Simulation summary

At the PET-OMat-S+D3(BJ) (machine-learned potential) level, In₄SeS₃ in P3m1 shows an isotropic shear modulus μ (Hill approximation) of 15.48 GPa, an E_Hill of 39.70 GPa, an elastic stiffness coefficient c11 of 70.49 GPa, an elastic stiffness coefficient c12 of 25.71 GPa, an elastic stiffness coefficient c13 of 14.08 GPa and an elastic stiffness coefficient c33 of 39.68 GPa.

According to r2SCAN meta-GGA, tetragonal PdO has an isotropic shear modulus μ (Hill approximation) of 36.63 GPa, an E_Hill of 103.0 GPa, an elastic stiffness coefficient c11 of 248.4 GPa, an elastic stiffness coefficient c12 of 99.09 GPa, an elastic stiffness coefficient c13 of 163.3 GPa and an elastic stiffness coefficient c33 of 353.9 GPa.

At the PW91 level, zinc-blende SiSn shows an isotropic shear modulus μ (Hill approximation) of 38.46 GPa, an E_Hill of 94.67 GPa, an energy relative to the P3m1 phase of 21.19 meV atom⁻¹, a Voigt-Reuss-Hill Poisson ratio ν_VRH of 0.231 and a calculated Vickers hardness (empirical relation) of 5.808 GPa.

At the PW91 level, sodium lithium bromide (Na₃LiBr₄) in P4̄3m shows an isotropic shear modulus μ (Hill approximation) of 1.49 GPa, an E_Hill of 4.31 GPa, an elastic stiffness coefficient c11 of 15.89 GPa, an elastic stiffness coefficient c12 of 13.15 GPa and an elastic stiffness coefficient c44 of 1.57 GPa.

At the EAM (force field) level, the Ta-Mo-Co compound Ta₂MoCo₉ in R3̄m shows an isotropic shear modulus μ (Hill approximation) of 60.55 GPa, an E_Hill of 164.9 GPa, an elastic stiffness coefficient c11 of 301.3 GPa, an elastic stiffness coefficient c12 of 169.7 GPa, an elastic stiffness coefficient c13 of 130.3 GPa and an elastic stiffness coefficient c33 of 327.1 GPa.

At the PET-OMat-S+D3(BJ) (machine-learned potential) level, Cd2ZnTe3 in I-4m2 shows an isotropic shear modulus μ (Hill approximation) of 14.48 GPa, an E_Hill of 38.96 GPa, an elastic stiffness coefficient c11 of 65.74 GPa, an elastic stiffness coefficient c12 of 23.13 GPa, an elastic stiffness coefficient c13 of 36.69 GPa and an elastic stiffness coefficient c33 of 54.79 GPa.

According to PET-OMAD-S (machine-learned potential), B2 AuMg has an isotropic shear modulus μ (Hill approximation) of 31.75 GPa, an E_Hill of 84.76 GPa, an elastic stiffness coefficient c11 of 104.0 GPa, an elastic stiffness coefficient c12 of 76.36 GPa, an elastic stiffness coefficient c44 of 54.80 GPa and a Voigt-Reuss-Hill Poisson ratio ν_VRH of 0.335.

At the SevenNet-0 (machine-learned potential) level, indium gallium antimonide (In₆GaSb₇) in R3m shows an isotropic shear modulus μ (Hill approximation) of 12.63 GPa, an E_Hill of 34.05 GPa, an elastic stiffness coefficient c11 of 55.09 GPa, an elastic stiffness coefficient c12 of 29.08 GPa, an elastic stiffness coefficient c13 of 27.41 GPa and an elastic stiffness coefficient c33 of 57.99 GPa.

At the PET-OMat-S (machine-learned potential) level, Sn₄BNS₂ in P3̄m1 shows an isotropic shear modulus μ (Hill approximation) of 16.67 GPa, an E_Hill of 42.41 GPa, an elastic stiffness coefficient c11 of 115.2 GPa, an elastic stiffness coefficient c12 of 36.15 GPa, an elastic stiffness coefficient c13 of 16.48 GPa and an elastic stiffness coefficient c33 of 19.05 GPa.

According to rSCAN, rock-salt BaTe has an isotropic shear modulus μ (Hill approximation) of 17.99 GPa, an E_Hill of 45.00 GPa, an elastic stiffness coefficient c11 of 72.04 GPa, an elastic stiffness coefficient c12 of 9.16 GPa and an elastic stiffness coefficient c44 of 12.15 GPa.

At the MACE-MPA-0 (machine-learned potential) level, HfZr₂SiO₈ in R3̄m shows an isotropic shear modulus μ (Hill approximation) of 74.25 GPa, an E_Hill of 201.4 GPa, an elastic stiffness coefficient c11 of 311.6 GPa, an elastic stiffness coefficient c12 of 174.8 GPa, an elastic stiffness coefficient c13 of 203.1 GPa and an elastic stiffness coefficient c33 of 316.2 GPa.

According to PET-OMat-S (machine-learned potential), tantalum hafnium silicide (Ta₂Hf₃Si) in P6₃/mmc has an isotropic shear modulus μ (Hill approximation) of 57.54 GPa, an E_Hill of 150.8 GPa, an elastic stiffness coefficient c11 of 201.4 GPa, an elastic stiffness coefficient c12 of 78.92 GPa, an elastic stiffness coefficient c13 of 107.6 GPa and an elastic stiffness coefficient c33 of 210.4 GPa.

At the MEAM (force field) level, the Mn-Co-Ni compound MnCoNi₆ in Pmm2 shows an isotropic shear modulus μ (Hill approximation) of 82.92 GPa, an E_Hill of 216.7 GPa, a Voigt-Reuss-Hill Poisson ratio ν_VRH of 0.307, a longitudinal acoustic velocity (polycrystalline average) of 5.862 km s⁻¹, a transverse sound velocity v_t of the polycrystalline aggregate of 3.095 km s⁻¹ and a θ_D from the mean sound velocity of 460.8 K.

At the GFN1-xTB (tight binding) level, indium aluminum nitride (In₃AlN₄) in P3m1 shows an isotropic shear modulus μ (Hill approximation) of 30.01 GPa, an E_Hill of 80.07 GPa, an elastic stiffness coefficient c11 of 123.4 GPa, an elastic stiffness coefficient c12 of 59.48 GPa, an elastic stiffness coefficient c13 of 55.11 GPa and an elastic stiffness coefficient c33 of 137.5 GPa.

According to PET-OMat-S (machine-learned potential), TiAlB4 in Pmmm has an isotropic shear modulus μ (Hill approximation) of 183.1 GPa and an E_Hill of 429.2 GPa.

According to PET-OMAD-S (machine-learned potential), GeTa₃C₃Sn in R3m has an isotropic shear modulus μ (Hill approximation) of 45.38 GPa, an E_Hill of 124.5 GPa, an elastic stiffness coefficient c11 of 218.4 GPa, an elastic stiffness coefficient c12 of 105.1 GPa, an elastic stiffness coefficient c13 of 131.8 GPa and an elastic stiffness coefficient c33 of 306.1 GPa.

According to SevenNet-l3i5 (machine-learned potential), the Ti-Al-Nb-Co compound TiAl₂NbCo₈ in P3m1 has an isotropic shear modulus μ (Hill approximation) of 54.91 GPa, an E_Hill of 149.9 GPa, an elastic stiffness coefficient c11 of 294.2 GPa, an elastic stiffness coefficient c12 of 151.4 GPa, an elastic stiffness coefficient c13 of 128.6 GPa and an elastic stiffness coefficient c33 of 270.7 GPa.

At the SevenNet-0 (machine-learned potential) level, Hg₂Zn₆S₇Se in P3m1 shows an isotropic shear modulus μ (Hill approximation) of 23.28 GPa, an E_Hill of 61.96 GPa, an elastic stiffness coefficient c11 of 92.30 GPa, an elastic stiffness coefficient c12 of 48.44 GPa, an elastic stiffness coefficient c13 of 38.77 GPa and an elastic stiffness coefficient c33 of 112.6 GPa.

According to MACE-MPA-0 (machine-learned potential), NaLiAl2O4 in Pc has an isotropic shear modulus μ (Hill approximation) of 46.85 GPa, an E_Hill of 115.2 GPa, a Voigt-Reuss-Hill Poisson ratio ν_VRH of 0.229, a longitudinal acoustic velocity (polycrystalline average) of 7.177 km s⁻¹, a transverse sound velocity v_t of the polycrystalline aggregate of 4.255 km s⁻¹ and a θ_D from the mean sound velocity of 615.2 K.

At the MACE-MPA-0 (machine-learned potential) level, cubic perovskite SrSnO₃ shows an isotropic shear modulus μ (Hill approximation) of 85.53 GPa, an E_Hill of 213.1 GPa, an elastic stiffness coefficient c11 of 273.7 GPa, an elastic stiffness coefficient c12 of 72.70 GPa and an elastic stiffness coefficient c44 of 76.78 GPa.

At the MACE-MPA-0 (machine-learned potential) level, Mg₂ZrSiO₆ in R3 shows an isotropic shear modulus μ (Hill approximation) of 86.73 GPa, an E_Hill of 215.9 GPa, an elastic stiffness coefficient c11 of 318.1 GPa, an elastic stiffness coefficient c12 of 128.6 GPa, an elastic stiffness coefficient c13 of 58.12 GPa and an elastic stiffness coefficient c33 of 201.0 GPa.

According to GFN1-xTB (tight binding), moissanite-6H (SiC) has an isotropic shear modulus μ (Hill approximation) of 135.7 GPa, an E_Hill of 333.2 GPa, an elastic stiffness coefficient c11 of 399.1 GPa, an elastic stiffness coefficient c12 of 125.5 GPa, an elastic stiffness coefficient c13 of 84.57 GPa and an elastic stiffness coefficient c33 of 450.3 GPa. In experiments on SiC (P63mc), the shear modulus is 195 GPa (α (mainly 6H), ceramic, hot-pressed, Al-based sintering aid, ultrasonic wave speeds), the Young's modulus is 450 GPa (6H, approximate value), the C11 is 501 GPa (6H), the C12 is 92 GPa (6H, 70 to 300 K), the C13 is 52 GPa (6-layer polytype, single crystal, 300 K) and the C33 is 553 GPa (6H).

According to MACE-MPA-0 (machine-learned potential), GeSn₂N₄ in Pm has an isotropic shear modulus μ (Hill approximation) of 35.95 GPa, an E_Hill of 98.72 GPa, a Voigt-Reuss-Hill Poisson ratio ν_VRH of 0.373, a calculated Vickers hardness (empirical relation) of 5.428 GPa, a longitudinal acoustic velocity (polycrystalline average) of 5.650 km s⁻¹ and a transverse sound velocity v_t of the polycrystalline aggregate of 2.542 km s⁻¹.

At the GGA-PBEsol level, barium zirconium tin oxide (Ba₂ZrSnO₆) in P4/mmm shows an isotropic shear modulus μ (Hill approximation) of 96.80 GPa, an E_Hill of 241.1 GPa, an elastic stiffness coefficient c11 of 302.6 GPa, an elastic stiffness coefficient c12 of 82.65 GPa and an elastic stiffness coefficient c13 of 85.40 GPa.

At the MACE-MPA-0 (machine-learned potential) level, indium gallium aluminum selenide (In₂GaAlSe₆) in P6̄m2 shows an isotropic shear modulus μ (Hill approximation) of 13.58 GPa, an E_Hill of 37.76 GPa, an elastic stiffness coefficient c11 of 77.79 GPa, an elastic stiffness coefficient c12 of 68.37 GPa, an elastic stiffness coefficient c13 of 32.43 GPa and an elastic stiffness coefficient c33 of 97.70 GPa.

At the SevenNet-0 (machine-learned potential) level, the Mn-Fe-Pt compound MnFePt in P3m1 shows an isotropic shear modulus μ (Hill approximation) of 86.03 GPa, an E_Hill of 231.6 GPa, an elastic stiffness coefficient c11 of 536.1 GPa, an elastic stiffness coefficient c12 of 351.0 GPa, an elastic stiffness coefficient c13 of 48.78 GPa and an elastic stiffness coefficient c33 of 410.7 GPa.

At the EAM (force field) level, the Pt-Co-Ni compound PtCo₂Ni in P4/mmm shows an isotropic shear modulus μ (Hill approximation) of 58.15 GPa, an E_Hill of 158.9 GPa, an elastic stiffness coefficient c11 of 235.1 GPa, an elastic stiffness coefficient c12 of 176.3 GPa, an elastic stiffness coefficient c13 of 178.6 GPa and an elastic stiffness coefficient c33 of 241.3 GPa.

According to MACE-MPA-0 (machine-learned potential), niobium zirconium oxide (NbZr₂O₆) in P3̄m1 has an isotropic shear modulus μ (Hill approximation) of 86.59 GPa, an E_Hill of 232.8 GPa, an elastic stiffness coefficient c11 of 362.4 GPa, an elastic stiffness coefficient c12 of 161.5 GPa, an elastic stiffness coefficient c13 of 219.9 GPa and an elastic stiffness coefficient c33 of 310.4 GPa.

According to PET-OMat-S+D3(BJ) (machine-learned potential), tantalum titanium vanadium oxide (TaTi₂VO₈) in Cm has an isotropic shear modulus μ (Hill approximation) of 60.43 GPa, an E_Hill of 162.6 GPa, a Voigt-Reuss-Hill Poisson ratio ν_VRH of 0.346, a longitudinal acoustic velocity (polycrystalline average) of 7.163 km s⁻¹, a transverse sound velocity v_t of the polycrystalline aggregate of 3.478 km s⁻¹ and a θ_D from the mean sound velocity of 499.8 K.

According to MACE-MPA-0+D3(BJ) (machine-learned potential), aluminum gallium nitride (AlGa₂N₃) in Imm2 has an isotropic shear modulus μ (Hill approximation) of 102.8 GPa, an E_Hill of 257.0 GPa, a Voigt-Reuss-Hill Poisson ratio ν_VRH of 0.250, a calculated Vickers hardness (empirical relation) of 15.53 GPa, a longitudinal acoustic velocity (polycrystalline average) of 7.694 km s⁻¹ and a transverse sound velocity v_t of the polycrystalline aggregate of 4.442 km s⁻¹.

According to SevenNet-0 (machine-learned potential), Mg₂SnGeO₆ in R3 has an isotropic shear modulus μ (Hill approximation) of 71.62 GPa, an E_Hill of 185.2 GPa, an elastic stiffness coefficient c11 of 285.5 GPa, an elastic stiffness coefficient c12 of 125.2 GPa, an elastic stiffness coefficient c13 of 80.74 GPa and an elastic stiffness coefficient c33 of 220.2 GPa.

According to GGA-PBE, wurtzite GaP in P63mc has an isotropic shear modulus μ (Hill approximation) of 50.55 GPa, an E_Hill of 124.0 GPa, an elastic stiffness coefficient c11 of 149.3 GPa, an elastic stiffness coefficient c12 of 45.85 GPa and an elastic stiffness coefficient c13 of 29.37 GPa. Measurements on GaP (F-43m) find a shear modulus of 56.5 GPa and a Young's modulus of 142 GPa.